Simulation summary

compound	space group	system	functional	remark	result	experiment
Ta4WZrC6	P3m1	-	DFT-PBE	-	V/N 11.3 Å3/atom	-
RhFeO3	Pnma	-	PBE+U	-	heat of formation -1.33 eV per atom	-
Fe5Co4Pd	P4/mmm	-1% biaxial strain in the (001) plane	vdW-DF-C09	-	maximum local spin moment 2.904 Bohr magnetons	-
Cd2HgZn2S5	Cm	-0.5% uniaxial strain along [010]	Stillinger-Weber (force field)	-	total energy per atom referenced to zero strain 0.168 meV/atom; stress along the uniaxial loading direction (positive for tension) -0.497 GPa	-
LiTaO3	R-3c	-	DFT-PBEsol	-	cell length a 5.190 angstrom; c 13.67 angstrom; theoretical density 7.368 g cm⁻³; average distance from each atom to its closest neighbor 1.974 angstrom	a = 5.22, c = 13.763 Å (trigonal); LiTaO3 (trigonal (3m), R3c): density 7.46 g/cm³ (single crystal)
Ba3SrHf2O8	Amm2	-	DFT-PBE	doubtful: it includes the strain energy of another functional's geometry	heat of formation -3.09 eV per atom	-
ScGe2SbTe5	P3m1	-1.2% biaxial strain in the (0001) plane	DFT-HSE06	-	theoretical lowest direct bandgap 0.664 eV	-
ZrMo3N4	Cmmm	-	DFT-PBE	-	heat of formation -0.47 eV per atom	-
CuO	P42/mnm	-	PET-OMAD-S (machine-learned potential)	-	V/N 11.6 Å3/atom	CuO (C2/c): volume 10.13 Å³/atom (diffraction)
Al4Se3S	P3m1	+1% uniaxial strain along [11-20]	r²SCAN+D3(BJ)-ATM	-	theoretical lowest direct bandgap 2.683 eV	-
ZnIn2S4	-	2D sheet	DFT-PBE	doubtful	electron work function 6.43 eV	-
hexagonal Ni2Si	-	at 6 GPa	DFT-PBE	-	cell length a 3.882 angstrom; c 4.927 angstrom; theoretical density 7.512 g cm⁻³; average distance from each atom to its closest neighbor 2.315 angstrom; Si-site bond length averaged over the 11 nearest neighbours 2.454 angstrom	Ni2Si (Ni2In type, P63/mmc) at ambient pressure: a = 3.805, c = 4.89 Å (high-temperature θ form); Ni2Si (θ, hexagonal, P63/mmc) at ambient pressure: density 7.88 g/cm³ (X-ray)